We ran DFT (PBE) on In4GaP5 [Imm2] and found that its electron band mass is 0.07 m_0.
We ran MACE-MPA-0 (machine-learned potential) on W2Ta2S3TeSe4 [P3m1] (remark: doubtful: it includes the strain energy of another functional's geometry) and found that its mixing enthalpy with respect to P3m1 W2Ta2S3Se5 and P3m1 W2Ta2S3Te5 is 12.40 meV per atom.
We ran rev-vdW-DF2 on a 2D form of SnGeSSe3 [Pm, #6] (1 layer thick) and found that its computed band gap is 0.21 eV.
In experiments on CoNi3 (Fm-3m), the saturation moment per atom is 0.9 μB (extrapolated to 0 K and infinite field, magnetic induction). We ran DFT-LDA on the Co-Ni compound CoNi3 [P63/mmc, #194] and found that its total magnetic moment per atom is 0.88 μB/atom.
We ran DFT (PBEsol) on Heusler Ni2ZnGe and found that its mean density of states in a window of roughly ±0.4 eV centred on E_F is 0.505 states/eV per atom.
We ran DFT (r2SCAN) on a (010)-oriented surface of Cu-Al compound CuAl3 [C2/m, #12] (slab thickness = 4.2 Å) (remark: doubtful: it includes the strain energy of another functional's geometry) and found that its surface energy is 1.19 J/m2.
We ran DFT (PBEsol) on the NiAs-type magnesium telluride(10-10) surface [P63/mmc, #194] (slab thickness = 18.1 Å) and found that its E_vac − E_VBM is 5.67 eV.
We ran DFT (PBEsol) on KRb2Au3Sb2 (potassium rubidium gold antimonide) [R-3m, #166] and found that its bulk modulus B is 20 GPa.
We ran PBEsol+U on ZnNi3O4 (zinc nickel oxide) [R-3m, #166] and found that its maximum spin magnetic moment on a single atom is 1.615 μ_B.
When Pd2InSb [Pmn21] is calculated with DFT (PBE), the mean density of states in a window of roughly ±0.2 eV centred on E_F is 0.271 states/eV per atom.
When Si3GeSn2 [P3m1, #156] is calculated with DFT (PBE) (remark: without LO-TO splitting), the highest Γ-point phonon frequency is 390 1/cm.
We ran DFT (r2SCAN) on the neutral Be self-interstitial in Cd3BeS2Se2 [Cmm2, #35] (32-atom simulation cell) and found that its largest displacement of a host atom is 2.812 Å.
When a 2D form of CaBiS2F [P4/nmm, #129] (1 layer thick) is calculated with PBEsol+D3(BJ), the EA is 4.30 eV.
When a 2D form of ZrSnS4 (zirconium tin sulfide) [P2/m, #10] (2 ML) is calculated with r2SCAN+D3(BJ), the EA is 6.33 eV.
When MgCdZn4O6 (magnesium cadmium zinc oxide) [Cm, #8] is calculated with DFT (PBE), the a is 5.791 Å, the lattice constant b is 10.03 Å, the lattice parameter c is 5.364 Å, the density ρ is 5.268 g cm⁻³, the mean nearest-neighbour (NN) spacing is 2.012 Å and the lattice parameter β (conventional cell) is 90.09 degrees.
When a (11-20)-oriented surface of MgY2C2 (magnesium yttrium carbide) [P-6m2, #187] (slab thickness = 5.6 Å) is calculated with DFT (r2SCAN), the computed band gap is 0.00 eV.
When bulk BN (hexagonal, P63/mmc) is measured, the band gap is 6.4 eV (approximate). When the (11-20) surface of w-BN [P63mc] (12.8 Å film) is calculated with DFT (PBE), the computed band gap is 4.03 eV.
When the SnGeO4(001) surface [P21/c, #14] (slab thickness = 9.8 Å) is calculated with rigid-ion Morse (force field), the surface energy is 2.06 J/m2.
As measured, K2NaAlH6 (Fm-3m) has a = 8.121 Å (cubic elpasolite, powder, synchrotron XRD). We ran DFT (PBEsol) on K2NaAlH6 [Fm-3m] and found that its density ρ is 1.735 g cm⁻³, its mean nearest-neighbour (NN) spacing is 2.031 Å, its a is 8.010 Å and its average distance d_avg from K to the 12 nearest atoms is 2.841 Å.
We ran PW91 on the rock-salt zirconium monocarbide(110) surface [Fm-3m, #225] (slab thickness = 11.6 Å) and found that its mean density of states in a window of roughly ±0.2 eV centred on E_F is 0.353 states/eV per atom.
When TiVO4 [Cmmm] is calculated with WC, the total magnetic moment per atom is 0.17 μB/atom.
When a substitutional Ga impurity at the Al site in B2 nickel monoaluminide [Pm-3m, #221] (substitution level 1/16) is calculated with optB88-vdW (remark: doubtful: it includes the strain energy of another functional's geometry), the energy of substitution is 0.72 eV.
We ran SevenNet-0+D3(BJ) (machine-learned potential) on the neutral Ti self-interstitial in TiSn2S4Se2 [P3m1, #156] (vs. pure elements, 36 atoms/cell) and found that its ΔE_f is -2.81 eV.
When the Co-Fe compound Co3Fe [Pm-3m, #221] is calculated with DFT (PBE), the bulk modulus B is 202 GPa.